DFT results

crystal; symmetry; case; theory; remark; result; expt.
gamma′-Fe4C; Pm-3m; +2% biaxial strain in the (001) plane; PBE; -; "total DOS at the Fermi energy 1.144 states/eV per atom; spin polarization near E_F -73.06 %; highest spin magnetic moment among all atomic sites 3.084 μB; strain-induced change in total energy 8.749 meV atom⁻¹; average in-plane stress (σ_xx + σ_yy)/2 (tensile > 0) 6.286 GPa"; -
SiTi; #225; (001) biaxial strain, ε_∥ = -1.5%, ε_⊥ = 0; r2SCAN; -; "total DOS at the Fermi energy 0.211 states/eV per atom; Fermi velocity averaged over the Fermi surface 3.442 10⁵ m/s; strain-induced change in total energy 7.288 meV atom⁻¹; average in-plane stress (σ_xx + σ_yy)/2 (tensile > 0) -4.930 GPa"; -
SrHfBi2Sb4; P4/mmm; +3% biaxial strain in the (001) plane; PBEsol; doubtful; "total DOS at the Fermi energy 0.533 states/eV per atom; strain-induced change in total energy 6.034 meV atom⁻¹"; -
Cu; -; -; PBEsol; -; "total DOS at the Fermi energy 0.297 states/eV per atom; Fermi velocity averaged over the Fermi surface 11.00 10⁵ m/s; modulus of rigidity (Hill average) 59.02 GPa; Hill-averaged Young's modulus 158.3 GPa; stiffness matrix element C11 206.0 GPa; stiffness matrix element C12 145.9 GPa"; shear modulus 48.3 GPa (fcc), Young's modulus 120 GPa (293 K, soft), C11 168.4 GPa (single crystal, 300 K, adiabatic), C12 121.4 GPa (A1, single crystal, 298 K, adiabatic)
B1 InN; -; sheared by +1.5% between the [110] and [001] axes; WC; -; total DOS at the Fermi energy 0.005 states/eV per atom; -
NbTa; Cmmm; on the lattice of NbW; LAK; -; "total DOS at the Fermi energy 1.250 states/eV per atom; Fermi velocity averaged over the Fermi surface 5.924 10⁵ m/s"; -
Hg3Sn; #12; fixed In3Sn cell; PBE; doubtful; "total DOS at the Fermi energy 0.308 states/eV per atom; Fermi velocity averaged over the Fermi surface 9.918 10⁵ m/s"; -
MnNi3; #221; biaxial ε_∥ = -0.8%, (110) plane; LDA; -; "total DOS at the Fermi energy 1.510 states/eV per atom; Fermi velocity averaged over the Fermi surface 1.922 10⁵ m/s; spin polarization near E_F 24.59 %; highest spin magnetic moment among all atomic sites 2.681 μB; strain-induced change in total energy 1.851 meV atom⁻¹; average in-plane stress (σ_xx + σ_yy)/2 (tensile > 0) -3.653 GPa"; unstrained MnNi3 (Pm-3m): ordered moment 3.2 μB (for Mn, ordered alloy)
body-centered cubic Ni; -; -; PBE; -; "total DOS at the Fermi energy 1.479 states/eV per atom; Fermi velocity averaged over the Fermi surface 3.045 10⁵ m/s; spin polarization near E_F -57.03 %; highest spin magnetic moment among all atomic sites 0.545 μB"; Ni (Fm-3m): ordered moment 0.6 μB (for Ni, reduced to saturation at 0 K)
AlAsGa2Sb4; #115; -; LAK; -; total DOS at the Fermi energy 0.099 states/eV per atom; -
face-centered cubic Co; -; ferromagnetic order; PBEsol; -; "total DOS at the Fermi energy 1.256 states/eV per atom; Fermi velocity averaged over the Fermi surface 3.669 10⁵ m/s; spin polarization near E_F -73.85 %; highest spin magnetic moment among all atomic sites 1.734 μB"; Co (cubic close-packed (fcc), nanocrystalline, Fm-3m): ordered moment 1.8 μB (film, 21.6 nm, for Co, 300 K, SQUID magnetometry)
MoS2Se2Sn; #156; -; PBEsol; -; total DOS at the Fermi energy 0.267 states/eV per atom; -
Au5K; #191; -; LDA; -; total DOS at the Fermi energy 0.233 states/eV per atom; -
Ge3C; R3m; -; optB86b-vdW; -; total DOS at the Fermi energy 0.138 states/eV per atom; -
Mn; #225; initial structure: fcc; PBEsol; -; "total DOS at the Fermi energy 1.451 states/eV per atom; Fermi velocity averaged over the Fermi surface 4.147 10⁵ m/s"; -
InN2Y; #123; -; WC; -; total DOS at the Fermi energy 0.020 states/eV per atom; -
Au5Rb; #191; fixed KAu5 cell; WC; -; total DOS at the Fermi energy 0.231 states/eV per atom; -
L11 NiCu; R-3m; -; rSCAN; -; "total DOS at the Fermi energy 0.738 states/eV per atom; Fermi velocity averaged over the Fermi surface 4.097 10⁵ m/s"; -
TiBiMn2O6; R3; -; PBE; -; "total DOS at the Fermi energy 0.506 states/eV per atom; spin polarization near E_F -100 %; highest spin magnetic moment among all atomic sites 3.905 μB"; -
Ca2O6TiV; #123; -; PBE; doubtful; "total DOS at the Fermi energy 0.273 states/eV per atom; highest spin magnetic moment among all atomic sites 0.484 μB"; -
Ag4ScZn3; #229; -; PBEsol; -; total DOS at the Fermi energy 0.507 states/eV per atom; -
CoFe; #35; biaxial ε_∥ = +3%, (010) plane; PBEsol; -; "total DOS at the Fermi energy 1.090 states/eV per atom; spin polarization near E_F -63.16 %; highest spin magnetic moment among all atomic sites 2.550 μB; average in-plane stress (σ_xx + σ_yy)/2 (tensile > 0) 10.51 GPa"; unstrained Fe0.5Co0.5 (B2, Pm-3m): ordered moment 3 μB (for Fe, ordered alloy, approximate value, polarised neutron diffraction)
LaGa2; P6/mmm; -; PBE; -; "total DOS at the Fermi energy 0.527 states/eV per atom; Fermi velocity averaged over the Fermi surface 4.845 10⁵ m/s"; -
NaCl-type AsTb; -; -; PBE; -; "total DOS at the Fermi energy 0.300 states/eV per atom; Fermi velocity averaged over the Fermi surface 2.047 10⁵ m/s; spin polarization near E_F -60.88 %; highest spin magnetic moment among all atomic sites 5.881 μB"; ordered moment 7.7 μB (powder, for Tb, neutron diffraction)
WAsI; P-6m2; at 2 GPa; PBE+D3(BJ); -; total DOS at the Fermi energy 0.758 states/eV per atom; -
ScNbC2; R-3m; +0.5% biaxial strain in the (0001) plane; PBE; -; "total DOS at the Fermi energy 0.157 states/eV per atom; Fermi velocity averaged over the Fermi surface 5.445 10⁵ m/s; strain-induced change in total energy 0.902 meV atom⁻¹; average in-plane stress (σ_xx + σ_yy)/2 (tensile > 0) 2.408 GPa"; -
CuMg4O5; #87; -; PBE; -; "total DOS at the Fermi energy 0.477 states/eV per atom; highest spin magnetic moment among all atomic sites 0.598 μB"; -
TlInNP; R3m; at 3 GPa; r2SCAN+SOC; -; total DOS at the Fermi energy 0.154 states/eV per atom; -
Au3CuSn4; #164; (0001) biaxial strain, ε_∥ = +2%, ε_⊥ = 0; AM05; -; "total DOS at the Fermi energy 0.344 states/eV per atom; strain-induced change in total energy 9.828 meV atom⁻¹; average in-plane stress (σ_xx + σ_yy)/2 (tensile > 0) 3.351 GPa"; -
HfNbO6Pb2; #123; uniaxial [001] strain of -0.5%; PBE; doubtful; total DOS at the Fermi energy 0.404 states/eV per atom; -
CuInSb2Zn; #47; at 3 gigapascals; LDA; doubtful; total DOS at the Fermi energy 0.423 states/eV per atom; -
TiMoSe4; P-6m2; at 6 GPa; rev-vdW-DF2; -; total DOS at the Fermi energy 0.284 states/eV per atom; -